First-principles data

Compound, Space group, Case, Theory, Remark, Result, measured
rubidium nickel tribromide (RbNiBr3), P63/mmc, -, HSE06, not the ground state, maximum spin magnetic moment on a single atom 1.643 μB, -
BaMnAs2O8, C2/m, -, PBEsol+SOC, not the ground state, maximum spin magnetic moment on a single atom 2.669 μB; largest magnitude of the atomic orbital moment μL 0.024 μB, -
MnNiF6(11-20) surface, R-3, 12.4 Å slab, r2SCAN+rVV10, -, maximum spin magnetic moment on a single atom 2.832 μB, -
LiPrGe, P-62m, -, LDA, -, maximum spin magnetic moment on a single atom 1.999 μB, -
CdI2-type vanadium(II) bromide, P-3m1, -, r2SCAN+D3(BJ), not the ground state, maximum spin magnetic moment on a single atom 2.719 μB, -
RuCo2Ni(11-20) surface, P-6m2, 5.1 Å slab, HSE06, -, maximum spin magnetic moment on a single atom 2.174 μB, -
NpOI, P4/nmm, "two-dimensional structure, 2-layer stack", r2SCAN+D3(BJ), -, maximum spin magnetic moment on a single atom 3.358 μB, -
CsRb2IrO4, I-4m2, -, LDA, -, maximum spin magnetic moment on a single atom 0.924 μB, -
C14 TaCo2, -, -, HSE06, -, maximum spin magnetic moment on a single atom 2.217 μB, -
Mg2MnI6, P-31m, "two-dimensional structure, layer number N = 1", HISS, -, maximum spin magnetic moment on a single atom 4.734 μB, -
vanadium oxydibromide (VOBr2), Immm, "two-dimensional structure, layer number N = 1", r2SCAN+rVV10, -, maximum spin magnetic moment on a single atom 0.905 μB, -
MoO2, Fm-3m, "(311) surface, 8.9 Å film", PBEsol, -, maximum spin magnetic moment on a single atom 1.317 μB, -
monoclinic aluminum niobate, C2/m, "Ir_Nb defect, Ir doping level: 25%", PBEsol, "doubtful: differences from other cells or methods may come from unequal k-meshes, smearings or other settings", maximum spin magnetic moment on a single atom 0.771 μB, -
La2FeCoO6, R-3, -, mTASK, -, maximum spin magnetic moment on a single atom 4.156 μB, -
copper(II) tantalate (CuTa2O6), P-1, "(100) facet, 7.3 Å slab", LDA+U, not the ground state, maximum spin magnetic moment on a single atom 0.654 μB, -
Y2V2O7, C2/m, "(110) surface, 5.3 Å film", PBEsol, -, maximum spin magnetic moment on a single atom 0.733 μB, -
FrRuF6(11-20) surface, R-3m, 12.2 Å slab, HSE06, -, maximum spin magnetic moment on a single atom 1.895 μB, -
CoTeO3, Pnma, -, N12, not the ground state, maximum spin magnetic moment on a single atom 2.507 μB, -
cesium silver iron chloride double perovskite, -, -, r2SCAN+rVV10, not the ground state, maximum spin magnetic moment on a single atom 4.039 μB, "ordered moment 3.5 μB (for Fe, 1.5 K, neutron powder diffraction)"
trirutile Ta2VO6, -, -, MS1, not the ground state, maximum spin magnetic moment on a single atom 2.455 μB, -
Al3BN2P2, P-4m2, "neutral N vacancy, 64-atom cell", DD-r2SCANH, doubtful: the result may have an error that comes from the set-up or the analysis, maximum spin magnetic moment on a single atom 0.070 μB, -
Ca3FeN3(001) surface, Cmcm, 12.4 Å slab, r²SCAN, -, maximum spin magnetic moment on a single atom 2.315 μB, -
BaCoTe2O8, C2/m, -, HSE06, -, maximum spin magnetic moment on a single atom 2.689 μB, -
LiTl2FeF6, Fm-3m, "neutral Va_F defect, 40-site supercell", r2SCAN+rVV10, "doubtful: the run may have ended in a false, metastable or unconverged electronic or spin state", maximum spin magnetic moment on a single atom 4.081 μB, -